Computed values

Compound; Space group; Case; Method; Remark; Result; expt.
AlBiFe₂O₆; R3; at the lattice parameters of ScBiFe₂O₆; r²SCAN+rVV10; -; largest on-site spin moment 4.129 Bohr magnetons; -
Co₃Au₃Al₂; Fmmm; -; r2SCAN; doubtful: it includes the strain energy of another functional's geometry; ΔHf -0.09 eV/atom; -
cubic perovskite magnesium metastannate; -; -; HSE06@PBE; -; theoretical minimum direct energy gap 3.724 eV; -
1T-hafnium disulfide; -; under biaxial strain of -3.6% in the (0001) plane, other dimensions fixed; GW (G₀W₀@PBE); -; theoretical minimum direct energy gap 2.347 eV; -
layered perovskite potassium tetrafluoronickelate(II); -; -; vdW-DF-cx; not the ground state; largest on-site spin moment 1.682 Bohr magnetons; ordered moment 2 μB (K2NiF4 type, for Ni)
NaInS₂; R-3m; under biaxial strain of +1.2% in the (0001) plane; PBE; -; "elastic strain energy 1.969 meV/atom; half-trace of the in-plane stress tensor (compression negative) 1.371 GPa"; -
Mg₂TiCrO₆; P4/mmm; -; PBE; -; cell volume per atom 10.8 Å3/atom; -
ordered Ta₀.₅Nb₀.₅C; P4/mmm; uniaxial strain ε = -0.75% along [110]; WC; -; cell volume per atom 11.0 Å3/atom; -
Hf₃TaC₄; Pm-3m; -; MACE-MPA-0 (machine-learned potential); -; lowest optical phonon frequency at Γ (imaginary shown as negative) 130.3 cm^-1; -
Ba₃CaN₂O; P4/mmm; -; r2SCAN; -; density of states within about 0.2 eV of the Fermi energy 0.611 states/eV per atom; -
rock-salt ScSb; Fm-3m; -; PBE; -; cell volume per atom 25.5 Å3/atom; volume 25.05 Å³/atom (diffraction)
MnZn₄; Im-3m; uniaxial strain ε = +1% along [001]; PBE; not the ground state; cell volume per atom 17.5 Å3/atom; -
ordered Hf₀.₅Zr₀.₅O₂; Cmmm; -; LDA; doubtful: it includes the strain energy of another functional's geometry; total-energy difference E − E_Pban 59.03 meV/atom; -
Hf₄TaN₅; I4/mmm; -; PET-MAD-S 1.6 (machine-learned potential); -; "arithmetic mean of the Voigt and Reuss shear moduli 109.8 GPa; isotropic Young's modulus in the Voigt–Reuss–Hill (VRH) scheme 285.6 GPa; C11 397.1 GPa; C12 231.8 GPa; C13 101.4 GPa; C33 485.9 GPa"; -
CSi7; R3m; -; r2SCAN; without LO-TO splitting; maximum zone-center phonon frequency (no LO-TO splitting) 738 cm^-1; -
Sc₃AuN; Pm-3m; -; LDA; -; theoretical VBM–CBM gap 0.00 eV; -